formula  space group  case  functional  remark  result  observed
C10H24P2O4  No. 12  P = 2 GPa  mBEEF  -  CBM effective mass 2.73 m_0  -
Pd-Co-Pt-Ni compound Pd3CoPtNi5  No. 6  (001) in-plane biaxial strain of +3%, no out-of-plane cell relaxation  PBEsol  -  net spin moment 0.7 μB per atom  -
Ag-In compound Ag7In  No. 47  -  LAK  -  ΔE_f 0.0 eV per atom  -
HfSnPt2S8  P2/m  -  HSE06+D3(BJ)  -  theoretical energy gap 1.6 eV  -
scandium zinc oxide (Sc3ZnO)  No. 63  -  MACE-MPA-0 (machine-learned potential)  -  ΔE_f -1.4 eV per atom  -
Gd-Sc-Cu compound GdScCu4  No. 58  -  HSE12s  -  DOS near E_F (about ±0.4 eV) 0.533 states/eV per atom; spin polarization near E_F 5.38 %; maximum local spin moment 7.207 μ_B  -
HgI2  R-3m  -  MACE-MPA-0+D3(BJ) (machine-learned potential)  -  volume 35 Å3/atom  HgI2 (P42/nmc): volume 39.46 Å³/atom (diffraction)
barium palladium arsenide (BaPdAs)  No. 187  -  PBEsol  doubtful: the average over energy may be far from the value at the Fermi level itself, and can even change the other way  DOS near E_F (about ±0.2 eV) 0.658 states/eV per atom  -